Calculated properties

Within LAK, WRe3 in P4/mmm is found to have a mean atomic volume of 15.4 Å3/atom.
An ultrathin sheet of AlTe was studied in LAK, where its VBM depth below vacuum equals 4.95 eV.
Within PET-OMat-S (machine-learned potential), TiAlC2 in P4/mmm is found to have an E_f of -0.11 eV/atom.
Within PET-OMAD-S (machine-learned potential), LaPt5 in P6/mmm (+3.6% [1-100]/[11-20] shear strain) is found to have a strain energy per atom of 4.347 meV/atom and a tangential stress of 2.137 GPa.
Within PBE, Si3As4 in P6_3/m is found to have a B0 of 52 GPa.
Within PBE, Na2CrFeF6 in C2/m is found to have a mean atomic volume of 12.5 Å3/atom.
YLuCl6 in C2 (+0.5% strain applied along the [100] axis) was studied in PBE+D3(BJ) (remark: without LO-TO splitting), where its top zone-centre optical mode equals 262 1/cm.
L10 PtZn in P4/mmm was studied in RPBE, where its mean atomic volume equals 14.9 Å3/atom. In the lab, it shows a volume of 14.40 Å³/atom (diffraction).
Within PBE+rVV10L, HfMo2N3 in P-3m1 is found to have an E_f of -0.75 eV/atom.
Within PBE, an ultrathin sheet of Sb2SeTe2 (+2% in-plane biaxial strain) is found to have a ⟨dNN⟩ of 2.995 angstrom, a thickness between the outermost atoms of 7.143 angstrom, a distance from tellurium to the closest atom in its first coordination shell of 3.027 angstrom and a longest center-to-vertex distance in the Te coordination polyhedron of 3.201 angstrom.
Within PBE, Zr3NbN4 in I4/mmm is found to have an average DOS within approximately ±0.4 eV of the Fermi level of 0.411 states/eV per atom and an energy relative to the P4/mmm ordering of 1.045 meV/atom.
TbTe2 in P4/nmm (+2.25% biaxial strain in the (001) plane, other dimensions held) was studied in SevenNet-0 (machine-learned potential), where its strain energy per atom equals 11.39 meV/atom and its avg. in-plane stress (+ = tension) equals 2.680 GPa.